Computed values

B1 RbH by PBE+D4 → hole mass (harmonic mean over directions) 0.909 m_e
LaAgSb2 [P4/nmm], at p = 4 GPa by DFT (LDA) (remark: doubtful) → density of states within about 0.2 eV of the Fermi level 0.263 states/eV per atom
ceria (CeO2) [Fm-3m] by SevenNet-0 (machine-learned potential) → volume 14 Å³ per atom; vs experimental value: volume 13.18 Å³/atom (298 K, diffraction)
hexagonal diamond Si [P63/mmc], at 4 GPa by revPBE → volume 20 Å³ per atom; vs experimental value: Si (Fd-3m) at ambient pressure: volume 20.02 Å³/atom (diffraction)
MgZn2O3 [I4/mmm] by SCAN (remark: doubtful: it includes the strain energy of another functional's geometry) → formation energy -2.1 eV per atom
SbPS4 [I-4] by DFT-PBEsol → density 3.383 g/cm³, mean distance to the nearest neighbour 2.169 Å, lattice constant a 6.237 Å, lattice constant c 7.090 Å, mean distance from the Sb site to its 4 nearest neighbours 2.728 Å
body-centered cubic Mo by EAM (force field) → volume 16 Å³ per atom; vs experimental value: volume 15.59 Å³/atom (diffraction)
MgAgAs-type HfNiSn by SCAN → volume 18 Å³ per atom; vs experimental value: volume 18.76 Å³/atom (diffraction)
tetragonal GeO2, at p = 3 GPa by GW (G0W0@PBE) → calculated band gap 3.8 eV; vs experimental value: GeO2 (rutile, P42/mnm) at ambient pressure: optical gap 5.35 eV (direct-allowed transition)
rutile SnO2 [P42/mnm], at 8 GPa by PET-MAD-S 1.6 (machine-learned potential) → volume 12 Å³ per atom; vs experimental value: SnO2 (P42/mnm) at ambient pressure: volume 11.91 Å³/atom (diffraction)
NbAs2 [C2/m] by DFT-PBEsol → volume 18 Å³ per atom; vs experimental value: volume 18.01 Å³/atom (295 K, diffraction)
In2GaN3 [P-3m1] by DFT-PBEsol → calculated band gap 0.4 eV